DFT results

## La2Pd2O5 (P4_2/m), +4.5% shear strain between [001] and [110]
WC results
calculated lowest direct bandgap: 1.205 eV

## Rb2KTlBr4 (P2/m)
r2SCAN meta-GGA results
calculated lowest direct bandgap: 4.217 eV

## InAl4Sb5 (I-4m2), -1.6% biaxial strain in the (001) plane
HSE06 hybrid DFT results
calculated lowest direct bandgap: 1.742 eV

## MgZnO2 (P-4m2), +2% biaxial strain in the (001) plane
WC results
calculated lowest direct bandgap: 1.693 eV
lab value: MgZnO2 (alloy, P63mc): band gap 4.5 eV (film)

## Mg2CdZnTe4 (Pmm2)
GW (G₀W₀@HSE06) results
calculated lowest direct bandgap: 2.861 eV

## CsHgBiF6 (P3)
DD-RSH-CAM results
calculated lowest direct bandgap: 6.807 eV

## Sr4O3F2 (C2/m)
DFT-LDA results
calculated lowest direct bandgap: 3.188 eV

## Sc3LuO6 (P3m1)
DD-RSH-CAM results
calculated lowest direct bandgap: 6.867 eV

## VRuAs (F-43m)
MS-B86bl results
calculated lowest direct bandgap: 1.393 eV

## Cd2PbS2Se (P1), on the lattice of Cd2HgS2Se
HSE06 hybrid DFT results
calculated lowest direct bandgap: 1.756 eV

## K2ZrCl2I4 (C2/m)
HLE16 results
calculated lowest direct bandgap: 1.964 eV

## Cs2Ac2SeS3 (Pm), +1.6% uniaxial strain along [100], other dimensions held
HSE06 hybrid DFT results
calculated lowest direct bandgap: 3.439 eV

## Mg6TiO8 (Fm-3m), +1.5% uniaxial strain along [001], other dimensions held
LDA+U results
calculated lowest direct bandgap: 4.248 eV

## trigonal selenium (P3_121)
HSE06+D3(BJ) results
calculated lowest direct bandgap: 1.685 eV
lab value: smallest direct gap 1.95 eV (at an unstated temperature)

## wurtzite boron phosphide, +3% uniaxial strain along [11-20], other dimensions held
WC results
calculated lowest direct bandgap: 2.378 eV
lab value: BP (F-43m): smallest direct gap 4.25 eV (film, photo- and electroreflectance)

## Li2GaBO4 (I-4)
DFT (PBEsol) results
calculated lowest direct bandgap: 4.793 eV

## YGaF6 (Fm-3m)
RS-DDH results
calculated lowest direct bandgap: 12.08 eV

## Cs2CaCl2I2 (I4/mmm), +3% uniaxial strain along [100], other dimensions held
B3PW91 results
calculated lowest direct bandgap: 5.723 eV

## KNaLiP (R3m)
OFR2 results
calculated lowest direct bandgap: 0.290 eV

## Cd6S5Se (R3m)
HSE06 hybrid DFT results
calculated lowest direct bandgap: 1.721 eV

## BaAu2P4 (Fddd)
evGW0@r²SCAN results
calculated lowest direct bandgap: 1.328 eV

## K2CdZnP2 (P-6m2)
HSE06 hybrid DFT results
calculated lowest direct bandgap: 0.939 eV

## CsSnSb (R3m)
DFT-LDA results
calculated lowest direct bandgap: 0.311 eV

## rutile GeO2 (P42/mnm), +1.6% uniaxial strain along [001], other dimensions held
GW (G₀W₀@r²SCAN) results
calculated lowest direct bandgap: 3.827 eV
lab value: unstrained GeO2 (rutile, P42/mnm): band gap 4.6 eV

## C (Fd-3m)
DFT-LDA results
calculated lowest direct bandgap: 5.625 eV
lab value: smallest direct gap 7.3 eV (ultraviolet reflectance with Kramers-Kronig analysis)

## Al4As3Bi (P-43m), on the lattice of Ga4As3Bi
DFT (PBEsol) results
calculated lowest direct bandgap: 0.281 eV

## HgInPS (R3m)
B3LYP results
calculated lowest direct bandgap: 0.982 eV

## In3Ga2PAs4 (Imm2)
HSE06 hybrid DFT results
calculated lowest direct bandgap: 0.706 eV
hole effective mass (harmonic mean over directions): 0.109 m0

## BaTa2As2O11 (R-3m), -2.4% biaxial strain in the (11-20) plane
CAM-B3LYP results
calculated lowest direct bandgap: 7.604 eV

## MgCd2Se3 (P3m1)
r²SCAN+D3(BJ)-ATM results
calculated lowest direct bandgap: 1.500 eV

## BaSrCa2Sb2O (I4mm), -1.2% biaxial strain in the (001) plane
HSE06 hybrid DFT results
calculated lowest direct bandgap: 1.190 eV
E_strained − E_unstrained: 2.809 meV/atom
mean in-plane normal stress in the tension-positive convention: -1.307 GPa

## HgZnSeS (Cc)
WC results
calculated lowest direct bandgap: 0.162 eV